Calculated properties

kyawthuite (BiSbO4) [C2/c] by revPBE+D3 → low-frequency dielectric constant 23.5 [experiment: static permittivity = 20.1 (powder, dielectric measurement at 1 MHz)]
rhombohedral perovskite praseodymium orthoaluminate by revPBE → low-frequency dielectric constant 28.8 [experiment: static permittivity = 23 (perovskite, ceramic, at microwave frequency)]
Ca2AlTaO6 [P21/c] by r2SCAN+D4 → low-frequency dielectric constant 20.8 [experiment: Ca(Al0.5Ta0.5)O3 (alloy, perovskite, P21/c): static permittivity = 20 (ceramic, microwave frequency)]
rock salt strontium monoxide by revPBE → low-frequency dielectric constant 22.8 [experiment: static permittivity = 13]
wolframite-type MgWO4 [P2/c] by r2SCAN+rVV10 → low-frequency dielectric constant 13.1 [experiment: static permittivity = 18 (298 K, eps22 component, 5-500 kHz)]
rutile tin(IV) oxide [P42/mnm] by PBE0 → low-frequency dielectric constant 11.0 [experiment: static permittivity = 12.5]
spinel cadmium selenochromite by revPBE → low-frequency dielectric constant 15.2 [experiment: static permittivity = 14.2 (spinel, 295 K)]
BeAl2O4 [Pnma] by LDA → low-frequency dielectric constant 8.8 [experiment: static permittivity = 8.93 (chrysoberyl)]
α-GeSe [Pnma] by PBEsol → low-frequency dielectric constant 35.5
rock salt potassium fluoride by HSEsol → low-frequency dielectric constant 5.8 [experiment: static permittivity = 5.5 (NaCl type, infrared reflectivity oscillator fit)]
CoBr2 [P-3m1] by r2SCAN+D4, with HSE06's ε∞ → low-frequency dielectric constant 6.1
lithium magnesium orthophosphate (LiMgPO4) [Pnma] by HSEsol → low-frequency dielectric constant 7.1 [experiment: static permittivity = 6.4 (ceramic, sintered at 950 C for 2 h)]
orthorhombic YFeO3 [Pnma] by BLYP → low-frequency dielectric constant 68.0
scheelite-type sodium metaperiodate by r2SCANh → low-frequency dielectric constant 7.9 [experiment: static permittivity = 6.3 (scheelite structure, polycrystal, 298 K)]
hexagonal zinc monosulfide by PBEsol → low-frequency dielectric constant 8.8 [experiment: ZnS (phase not stated): static permittivity = 8.32]
ilmenite nickel titanium trioxide [R-3] by PBEsol+U (remark: on the crystal relaxed again in that, with a U of 6.2 eV on Ni) → low-frequency dielectric constant 20.1 [experiment: static permittivity = 18 (ceramic)]